Simulation summary

r2SCAN predicts that NiHf2N2 in I4/mmm has a shear modulus G of 152 GPa and a modulus of elasticity of 382 GPa.
r2SCAN predicts that C40 TaSi2 in P6422 has a shear modulus G of 157 GPa and a modulus of elasticity of 373 GPa. As measured, TaSi2 (P6422) has a shear modulus of 151 GPa (295 K, resonant ultrasound spectroscopy) and a Young's modulus of 337 GPa (293 K).
r2SCAN predicts that Sr2Au6Ga3 in R-3c has a shear modulus G of 27 GPa and a modulus of elasticity of 75 GPa.
r2SCAN predicts that cubic FeNi<sub>12</sub>Ge<sub>3</sub> in No. 229 has a shear modulus G of 94 GPa and a modulus of elasticity of 246 GPa.
PBEsol gives monoclinic Sc<sub>2</sub>CoSi<sub>2</sub> in No. 12 a shear modulus G of 84 GPa and a modulus of elasticity of 207 GPa.
r2SCAN+rVV10 predicts that tetragonal Ga<sub>4</sub>Bi<sub>3</sub>As in No. 121 has a shear modulus G of 29 GPa and a modulus of elasticity of 73 GPa.
r2SCAN predicts that pyrochlore Tb<sub>2</sub>Sn<sub>2</sub>O<sub>7</sub> has a shear modulus G of 103 GPa and a modulus of elasticity of 262 GPa.
r2SCAN predicts that hexagonal Rh<sub>7</sub>B<sub>3</sub> in No. 186 has a shear modulus G of 69 GPa and a modulus of elasticity of 190 GPa.
r2SCAN predicts that monoclinic Li<sub>2</sub>HfWO<sub>6</sub> in No. 7 has a shear modulus G of 67 GPa and a modulus of elasticity of 163 GPa.
r2SCAN+U predicts that Ce$_{4}$PbNa$_{4}$Rb$_{7}$F$_{24}$ in P2 has a shear modulus G of 15 GPa and a modulus of elasticity of 39 GPa.
r2SCAN predicts that orthorhombic ScPt<sub>12</sub>B<sub>6</sub> in No. 36 has a shear modulus G of 45 GPa and a modulus of elasticity of 127 GPa.
r2SCAN+D4 predicts that monoclinic Sb<sub>3</sub>Te<sub>2</sub> in No. 12 has a shear modulus G of 12 GPa and a modulus of elasticity of 32 GPa.
r2SCAN gives cubic Fe<sub>3</sub>Zn in No. 225 a shear modulus G of 53 GPa and a modulus of elasticity of 143 GPa.
r2SCAN+rVV10 predicts that rhombohedral Cs<sub>4</sub>MgBr<sub>6</sub> in No. 167 has a shear modulus G of 9 GPa and a modulus of elasticity of 22 GPa.
r2SCAN predicts that inverse Heusler Fe<sub>2</sub>CoSi in No. 216 has a shear modulus G of 112 GPa and a modulus of elasticity of 287 GPa.
r2SCAN+rVV10 predicts that AgCd2ScSe2S2 in Cm has a shear modulus G of 6 GPa and a modulus of elasticity of 17 GPa.
r2SCAN+rVV10 predicts that orthorhombic Cd<sub>4</sub>Te<sub>3</sub>Se in No. 25 has a shear modulus G of 14 GPa and a modulus of elasticity of 37 GPa.
r2SCAN+rVV10 gives orthorhombic Cs<sub>2</sub>Cd<sub>3</sub>Te<sub>4</sub> in No. 72 a shear modulus G of 10 GPa and a modulus of elasticity of 26 GPa.
r2SCAN+rVV10 predicts that TlAsS2 in P21/c has a shear modulus G of 10 GPa and a modulus of elasticity of 27 GPa.
r2SCAN gives tetragonal Hf<sub>2</sub>CoCuSn<sub>2</sub> in No. 122 a shear modulus G of 81 GPa and a modulus of elasticity of 201 GPa.
r2SCAN predicts that orthorhombic Y<sub>2</sub>B<sub>4</sub>C in No. 71 has a shear modulus G of 133 GPa and a modulus of elasticity of 314 GPa.
r2SCAN+rVV10 predicts that trigonal Ti(CO<sub>3</sub>)<sub>2</sub> in No. 147 has a shear modulus G of 33 GPa and a modulus of elasticity of 79 GPa.
r2SCAN gives orthorhombic Mg<sub>3</sub>PdCu in No. 63 a shear modulus G of 34 GPa and a modulus of elasticity of 88 GPa.
r2SCAN+rVV10 gives trigonal Mg<sub>3</sub>Si<sub>2</sub>Se<sub>6</sub> in No. 163 a shear modulus G of 30 GPa and a modulus of elasticity of 75 GPa.